First-principles data

According to hybrid DFT (HSE06), Al1 F6 Rb1 Sr1 in F-43m has a calculated band gap of 9.01 eV.

At the DFT (r2SCAN) level, Ce1 Mo1 Si1 in Pmmn shows a calculated band gap of 0.00 eV.

At the DFT (r2SCAN) level, Ag2 Ra1 Si2 in I4/mmm shows a calculated band gap of 0.00 eV.

At the DFT (r2SCAN) level, Al1 H6 Li1 Mg1 in P21 shows a calculated band gap of 4.24 eV.

According to hybrid DFT (HSE06), TlLaCu2O4 in P4/mmm has a calculated band gap of 2.14 eV.

At the hybrid DFT (HSE06) level, Ca4 Hg1 O5 in C2 shows a calculated band gap of 3.24 eV.

At the an optimally tuned hybrid with spin-orbit coupling level, Li2WO4-IV in C2/c shows a calculated band gap of 6.12 eV. As measured, Li2WO4 (R-3) has an optical gap of 4.1 eV (direct-transition Tauc fit, Kubelka-Munk Tauc plot).

According to DFT (r2SCAN), Pd2P2O7 in C2/m has a calculated band gap of 1.12 eV.

According to hybrid DFT (HSE06), ordered Mg0.5Hg0.5O in R-3m has a calculated band gap of 3.30 eV.

According to hybrid DFT (HSE06), SnP2Se2S4 in P1 has a calculated band gap of 1.60 eV.

According to DFT (r2SCAN), As3 Cd4 Li1 in Cm has a calculated band gap of 0.00 eV.

At the HSEsol level, ordered Y2GeBr0.5Cl1.5 in R3m shows a calculated band gap of 0.41 eV.

At the hybrid DFT (HSE06) level, Cu2BeSiSe4 in Pc shows a calculated band gap of 2.41 eV.

At the r²SCAN+rVV10 level, S4 Zr1 in Cmmm shows a calculated band gap of 0.00 eV.

At the r²SCAN+rVV10 level, Br1 Cs1 F2 Tl2 in P-3m1 shows a calculated band gap of 3.03 eV.

According to hybrid DFT (HSE06), AcOBr (actinium oxybromide) in P4/nmm has a calculated band gap of 5.46 eV.

According to r²SCAN+rVV10, Bi2 Hg1 Te4 in P3m1 has a calculated band gap of 0.12 eV.

According to HSEsol, CsLiZnTe2 in I-4m2 has a calculated band gap of 2.43 eV.

At the hybrid DFT (HSE06) level, K6 La1 Sb3 in C2/m shows a calculated band gap of 1.46 eV.

According to DFT (r2SCAN), La3 Pt5 Si1 in P-62m has a calculated band gap of 0.00 eV.

According to hybrid DFT (HSE06), B2 Ga2 Li2 O7 in P21/m has a calculated band gap of 5.65 eV.

At the DFT (r2SCAN) level, Pt1 Ra1 in P63/mmc shows a calculated band gap of 0.00 eV.

At the DFT (r2SCAN) level, Ir1 Na1 O3 in Imma shows a calculated band gap of 0.00 eV.

At the DFT-PBE level, Hf1 Ir1 Sn1 in P-62m shows a calculated band gap of 0.00 eV.

At the r²SCAN+rVV10 level, HgO (mercuric oxide) in P3112 shows a calculated band gap of 1.76 eV. Experimentally, HgO (Pnma) has a band gap of 2.2 eV (at an unstated temperature).

At the hybrid DFT (HSE06) level, Ca(IO3)2 (calcium iodate) in P-3 shows a calculated band gap of 5.09 eV.

At the r²SCANh level, Ga2 Ge1 N4 Zn1 in P-42m shows a calculated band gap of 2.55 eV. Experiment gives Ga2 Ge1 N4 Zn1 (alloy, P63mc) a band gap of 3.02 eV.

At the hybrid DFT (HSE06) level, Co1 Cu1 Te4 in P21/c shows a calculated band gap of 0.00 eV.

According to DFT (r2SCAN), Ni2B (dinickel boride) in Fddd has a calculated band gap of 0.00 eV. In the lab, Ni2B (I4/mcm) shows a band gap of 0 eV (metallic, no gap).

At the hybrid DFT (HSE06) level, Ca1 O6 Pb2 Te1 in R-3 shows a calculated band gap of 4.34 eV.

According to r²SCAN+U+rVV10, Cl5 Mn1 Rb2 in P4/nmm has a calculated band gap of 0.97 eV.

At the DFT (r2SCAN) level, Cs2 F6 K1 Rh1 in Fm-3m shows a calculated band gap of 2.75 eV.